First-principles data

Calculations on randomly placed interstitial H atoms in W [Im-3m] (12.0 per 100 lattice sites) with LDA on PBEsol geometries yield a density of states at the Fermi level of 0.53 states/(eV atom).
With r2SCAN, we obtain for Sr3Al2Sn2 [Immm] (axes a < b < c) a lattice constant a of 4.494 Å, a lattice constant b of 4.990 Å and a lattice constant c of 19.931 Å. Measurements on it find a = 4.465, b = 4.944, c = 19.795 Å (diffraction, on the paper's own axes).
Calculations on As on Ge's site in rutile GeO2 [P42/mnm] with r2SCAN yield a Bader charge of the As atom (defect charge +1) of 2.94 e.
With r2SCAN, we obtain for GaN [P63mc] (wurtzite structure, in shear on (10-11) along [-12-10], other stresses relaxed) a strain energy (at 21% shear strain) of 162.3 meV/atom, a strain energy (at 24.5% shear strain) of 216.0 meV/atom, a strain energy (at 28% shear strain) of 274.4 meV/atom, a strain energy (at 31.5% shear strain) of 335.1 meV/atom, a strain energy (at 33.2% shear strain) of 365.2 meV/atom and a strain energy (at 35% shear strain) of 393.7 meV/atom.
With rev-vdW-DF2, we obtain for CHCHC adsorbed on the Al-terminated θ-CuAl2(001) surface a net Bader charge on the adsorbate of -2.75 e, a work function change on adsorption (one adsorbate per 1.46 nm²) of 0.10 eV and a highest harmonic wavenumber of the adsorbate of 3002 cm-1.
Calculations on the reaction HfCl4 → HfCl3* + Cl* at a full inhibitor layer of acetic acid (bound by AcOH → C2H3O2* + H*; 3.2 per nm²) on bare TiSi2(001) in the C54 phase (1.57 nm² cell, gas at 10 Pa) with transition-state theory on r2SCAN+rVV10 (remark: not checked against measurements; from a constrained structure, not a true saddle; the slab has a lower form; with estimated vibrations) yield a Arrhenius activation energy of the reaction from the adsorbed state (250 °C) of 0.59 eV, a log10 of the prefactor of the reaction from the adsorbed state in s⁻¹ (250 °C) of 13.1, a log10 of the rate constant of the reaction from the adsorbed state in s⁻¹ (250 °C) of 7.5, a log10 of the reverse rate constant in s⁻¹ (250 °C) of 9.8 and a log10 of the forward rate per site in s⁻¹, ignoring the reverse reaction (250 °C) of 4.1.
Calculations on interstitial H near the a-Al2O3/a-InGa3Zn2O8 interface (0.6 Å into the amorphous Al2O3 from interface 1, bonded to 1 O at charge +1, bonded to 2 O at charge -1, Fermi level at the VBM of amorphous InGa3Zn2O8, against H2 molecules) with HISS (remark: one site in one model; not checked against measurements) yield a formation energy (charge +1) of -3.86 eV.
With RPBE//r2SCAN+rVV10, we obtain for the reaction SnCl2(g) → SnCl2* (addition to dangling bonds; the Sn atom bridges the two sites) at neighbouring atoms of two dimers in one row (bare Si and bare Si) on (2×1) reconstruction of clean Si(001) (2.36 nm² cell) (remark: not checked against measurements; other bonds change too) a reaction energy (from the separated reactants to the product) of -1.38 eV.
Calculations on gaseous GeH2FCl⁻ (doublet, anion of: chlorofluorogermane) with ωB97X-D3(BJ) yield a Ge-H distance (center to ligand) of 1.556 Å, a Ge-F distance of 1.869 Å, a Ge-Cl distance of 2.490 Å, a Cl-Ge-F angle of 164 degrees, a Cl-Ge-H angle of 93 degrees and a F-Ge-H angle of 97 degrees.
With r2SCAN+rVV10, we obtain for Ge-substituted Pca2₁ Hf0.5Zr0.5O2, 6.25% of cation sites ((001) film at -2% biaxial strain, one quasi-random Hf15Zr15Ge2O64 cell, single domain, axis 1 the long one and 3 along the polarization as counted from fluorite) (remark: not checked against measurements) an elastic constant C11 of 414 GPa, an elastic constant C22 of 400 GPa, an elastic constant C33 of 421 GPa, an elastic constant C23 of 150 GPa, an elastic constant C13 of 125 GPa and an elastic constant C12 of 179 GPa.
Calculations on an H atom (neighbours Ga at 1.53 Å (which has 3 O), In at 2.28 Å (4 O); nearest O at 2.52 and 2.67 Å) at an O vacancy holding one H (charge -1; as H on metal; the missing O was bonded to 1 In, 1 Ga and 1 Zn; nearest metals In at 1.9 Å, Ga at 2.1 Å, Zn at 2.1 Å, Ga at 2.8 Å and Ga at 3.2 Å) in InGaZnO4 in the amorphous state with LAK on r2SCAN geometries (remark: such values missed their lab check, which had only other elements; a learned potential made the glass; it may ionize in a larger cell; metals trap two of the electrons, and in HSE06 such forms are almost never as stable as charge +1) yield a quadrupole coupling C_Q of ²H of 0.090 MHz and a field-gradient asymmetry η of 0.02.
With r2SCAN-D4//ωB97X-D3(BJ), we obtain for the unimolecular gas-phase decomposition of Ir(SiH3)(CO)4 to Ir(CO)4 + SiH3 (remark: not checked against measurements) a bond dissociation energy at 0 K of 2.72 eV.
Calculations on one CO molecule in organosilicate glass (SiCOH) in porous form (methyl:Si = 2:3, cell formula Si27C18O45H54) (at one cell's lowest site, centred 3.28 Å from the nearest atom of the undisturbed glass, closest contact C to H 3.03 Å, at rest) with r2SCAN+rVV10 (remark: the glass is a bond-switching model) yield a Bader charge of the molecule of -0.01 e, a bond length in the molecule of 1.136 Å, a largest displacement of an atom of the glass of 0.09 Å and a strain energy of the glass of 0.00 eV.
Calculations on a supported Bi_3 cluster on Ru(0001) with a quarter-monolayer (2×2) adlayer of hcp-site O (unreacted with the surface) with PBEsol (remark: the same calculation in r2SCAN+rVV10 missed its lab check) yield an energy of the heaped or upright form less the flat-lying form of 2.70 eV.
With PBEsol ΔSCF on r2SCAN+rVV10 geometries, we obtain for a surface O atom (bonded to H, and to O of the adsorbate; donating an H bond to O; 1.4 Å above the adsorbate-free surface's top heavy atom) beside reacted atomic O (turned into HO2 (with OH from the slab, on Mg)) on MgO(111) after surface hydroxylation, with 13.1 OH/nm² in bridging positions (coverage 1.09 per nm²) (remark: other products may be lower; less sure, as electrons probably drifted into a level that the hole pulls down) a core-level O 1s binding energy (from the vacuum level of the adsorbate-free surface, calibrated to one measured line) of 536.13 eV and a core-level O 1s binding-energy shift (relative to the substrate's own line) of 3.77 eV.
With r2SCAN+rVV10, we obtain for C on B's site in free-standing monolayer h-BN (remark: such values missed their lab check) a transition level above valence band (+1/0) of 2.47 eV and a transition level relative to the vacuum level (+1/0) of -3.57 eV.
Calculations on the etch step (*O)3SiH + HF(g) + NH3(g) → (*O)3SiF + H2(g) + NH3(g) (HF replacing H, with NH3 as the proton's relay) on α-cristobalite SiO2(101) with 4.9 Si-H per nm² (1.63 nm² cell) with HSE06-D3(BJ)//r2SCAN+rVV10 with a ωB97M-V cluster correction (remark: not checked against measurements) yield a co-adsorption energy of both molecules before reaction (negative if bound) of -0.84 eV, a reaction energy (from the separated reactants to the separated products) of -1.41 eV, a reaction energy (from the separated reactants to the adsorbed products, before desorption) of -1.68 eV and a desorption energy of both gaseous products of 0.27 eV.
Calculations on dichlorobis(cyclopentadienyl)hafnium adsorbed on AlN(0001) with a mixed 3:1 NH2:NH3 termination, one group on every top Al atom (1.00 nm² cell) with optB88-vdW//r2SCAN+rVV10 (remark: not checked against measurements; the polar slab has an unscreened field) yield a molecular adsorption energy (negative if bound) of -0.87 eV.
With transition-state theory on r2SCAN+rVV10, we obtain for one H2O molecule in borophosphosilicate glass with three B and two P to 14 Si (modelled as Si28B6P4O75) (at one cell's bottleneck, in a ring of 6 Si, 3 B, 1 P and 10 O atoms, centred 1.98 Å from the nearest atom of the undisturbed glass, closest contact H to O 1.77 Å) (remark: not checked against measurements; the glass is a bond-switching model; may hold only below about 10^2 Pa; uncertain by an order of magnitude or more; a real film may be far more permeable) a log10 of the permeability in mol/(m s Pa) (that cell's, dilute gas, 25 °C) of -17.8.
With HSE06 on r2SCAN+rVV10 geometries, we obtain for a 5-layer stack of WS2 in AbA BcB CaC AbA BcB stacking (sites lettered from the bottom, anions in capitals) (remark: not checked against measurements) a mean electrostatic potential at layer 2's atoms minus layer 1's (from the bottom) of -41.6 mV, a mean electrostatic potential at layer 3's atoms minus layer 2's (from the bottom) of -49.2 mV, a mean electrostatic potential at layer 4's atoms minus layer 3's (from the bottom) of -49.6 mV and a mean electrostatic potential at layer 5's atoms minus layer 4's (from the bottom) of -54.4 mV.
With PBE0-D3(BJ)//ωB97X-D3(BJ), we obtain for the unimolecular gas-phase decomposition of Si(SH)2 to Si(SH) + SH (remark: not checked against measurements) a bond dissociation energy at 0 K of 3.53 eV.
Calculations on an isolated slab with 8 metal-atom layers built from bulk P21/c HfO2 in the (-101) orientation (with 3 HCl taken up on each face per 35 Å² cell) with PBEsol on r2SCAN+rVV10 geometries (remark: not checked against measurements) yield a surface energy (mean of both faces, relative to the crystal and free HCl at 0 K) of -0.2 J/m², an energy relative to the bulk monoclinic (P21/c) phase and free HCl at 0 K of -47.8 meV per cation and an energy change from the bare film (per HCl taken up, negative if favorable) of -1.207 eV.
With harmonic transition-state theory on optB88-vdW//rev-vdW-DF2, we obtain for Al(CH3)Cl2* → Al(CH3)Cl* + Cl* on Mo(321) (remark: the same calculation in rev-vdW-DF2 missed its lab check on barriers; the saddle is mainly another motion than the bond's breaking; further bonds break past the saddle) a log10 of the forward rate constant in s⁻¹ (200 °C) of 12.9, a log10 of the forward rate constant in s⁻¹ (300 °C) of 12.9, a log10 of the forward rate constant in s⁻¹ (400 °C) of 12.9, a log10 of the backward rate constant in s⁻¹ (300 °C, per site at unit coverages) of 8.0 and a log10 of the reaction probability per collision from the gas (300 °C) of 0.0.
With PBE0-D3(BJ), we obtain for the gas-phase reaction ScCl2(NHtBu) → ScCl2 + NHtBu (remark: not checked against measurements) a bond dissociation enthalpy at 298 K of 391.1 kJ/mol and a reaction entropy at 298 K and 1 bar of 182 J/(mol K).